Within HSE06 hybrid DFT, MoPt₂Ni (P4/mmm) is found to have an electronic DOS in a window of about ±0.2 eV centered on the Fermi energy of 0.693 states/eV per atom and a Fermi velocity averaged over the Fermi surface of 5.859 10⁵ m/s.
Within HSE06 hybrid DFT, TaTiZnGa (I4̄m2) is found to have a C13 of 114.9 GPa, a C33 of 194.7 GPa, a C44 of 126.0 GPa, a ν_H of 0.281, a v_L (polycrystal) of 5.061 km/s and a transverse acoustic velocity v_T in polycrystalline form of 2.793 km/s.
Within DFT (PBEsol), AuAsTe₄ (C2/m) (3 GPa) is found to have a V/N of 25.1 Å³ per atom.
Within HSE06 hybrid DFT, MgCd₃Te₃S (Cm) is found to have a max. Γ phonon freq. (computed cell) of 316.5 1/cm and a ΔE_mix vs. I4̄2m MgCd₃Te₄ and I4̄2m MgCd₃S₄ of 19.13 meV atom⁻¹.
Within HSE06 hybrid DFT, Zr₂CuSn (P4/mmm) is found to have an E_f of -0.33 eV/atom.
Zr₂Co₃Al (R3̄m) was studied in PET-OMat-S (machine-learned potential), where its E_f equals -0.45 eV/atom.
V₃Mo (P4/mmm) was studied in HSE06 hybrid DFT, where its E_f equals -0.06 eV/atom.
Within HSE06 hybrid DFT, Rb₅NaSOTe (P4mm) is found to have a max. Γ phonon freq. (computed cell) of 427.7 1/cm and a ΔE_mix vs. P4/mmm Rb₅NaO₂Te and P4/mmm Rb₅NaS₂Te of 3.234 meV atom⁻¹.
MoSi2-type Au₂Al (+1.6% [110] uniaxial strain, lateral dimensions fixed) was studied in PET-OMat-S (machine-learned potential), where its lowest zone-center optical phonon frequency (negative if imaginary) equals 67.61 1/cm.
Within r2SCAN-L, AgCuAl2 (I4/mmm) (on the lattice of AgCuZn2) is found to have a calculated bandgap energy of 0.00 eV.
Within DFT-LDA, Cs₄TlBr₅ (I4) (+1% equibiaxial strain in (001)) is found to have an E_strain of 1.438 meV atom⁻¹ and a mean biaxial stress (tension positive) of 0.558 GPa.
YScCu (I4mm) was studied in SevenNet-l3i5 (machine-learned potential), where its C44 equals 20.62 GPa, its ν_H equals 0.340, its v_L (polycrystal) equals 4.032 km/s, its transverse acoustic velocity v_T in polycrystalline form equals 1.984 km/s and its Θ_D (elastic) equals 234.4 K.
Ba3ZnN2O (P4/mmm) was studied in vdW-DF3-opt1, where its V/N equals 21.7 Å³ per atom.
Ge₄S₅O₃ (P1) was studied in HSE06 hybrid DFT, where its E_f equals -0.77 eV/atom.
antifluorite Ca₂Sn was studied in HSE06 hybrid DFT, where its calculated bandgap energy equals 1.06 eV. In experiments on Ca2Sn (Pnma), the band gap is 0.9 eV (298 K).
Ca3S2Te (P-3m1) (-2.25% biaxial strain in the (0001) plane) was studied in DFT (PBEsol), where its E_strain equals 8.125 meV atom⁻¹ and its mean biaxial stress (tension positive) equals -2.368 GPa.
CdP₂ (I4₁22) was studied in HSE06 hybrid DFT, where its calculated bandgap energy equals 1.36 eV. Experimentally, CdP2 (phase not stated) has a band gap of 2.02 eV.
Within PET-OMat-S (machine-learned potential), NaSrSeCl (R3m) is found to have a lowest zone-center optical phonon frequency (negative if imaginary) of 86.87 1/cm, a directionally averaged lattice thermal conductivity κ_L at 300 K of 1.872 W/m·K, a lattice thermal conductivity perpendicular to the c axis at 300 K of 2.372 W/m·K, a c-axis lattice thermal conductivity at 300 K of 0.871 W/m·K and a κ_l,avg (300 K, no isotope scattering) of 1.880 W/m·K.
MgCu2GeTe3Se (Cm) was studied in r2SCAN meta-GGA, where its max. Γ phonon freq. (computed cell) equals 274.1 1/cm and its ΔE_mix vs. I4̄2m MgCu₂GeSe₄ and I4̄2m MgCu₂GeTe₄ equals 9.394 meV atom⁻¹.
KNaTeBrCl5 (P1) was studied in DFT (PBEsol) (remark: doubtful), where its CBM effective mass equals 1.46 m0.
Within r2SCAN meta-GGA, MgCdInBi (Pmmm) ([001] axis strained uniaxially by -2.4%) is found to have a V/N of 25.2 Å³ per atom.
Ba₂Sr₂Ag (P4/mmm) was studied in DFT (PBEsol), where its basal-plane resistivity scaling figure of merit (ρ_0λ) equals 32.69 10⁻¹⁶ Ω m², its ρλ along the c-axis equals 28.36 10⁻¹⁶ Ω m², its ν_H equals 0.281, its v_L (polycrystal) equals 2.680 km/s, its transverse acoustic velocity v_T in polycrystalline form equals 1.479 km/s and its Θ_D (elastic) equals 133.1 K.
Within r2SCAN-L, Zn₄Pd₂GaAl (P6̄m2) (remark: doubtful: it includes the strain energy of another functional's geometry) is found to have an E_f of -0.33 eV/atom.
Within DFT (PBEsol), wurtzite CdS (P63mc) (-2% uniaxial strain along [0001]) is found to have a V/N of 24.5 Å³ per atom. Measurements on unstrained CdS (P63mc) find a volume of 25.12 Å³/atom (diffraction).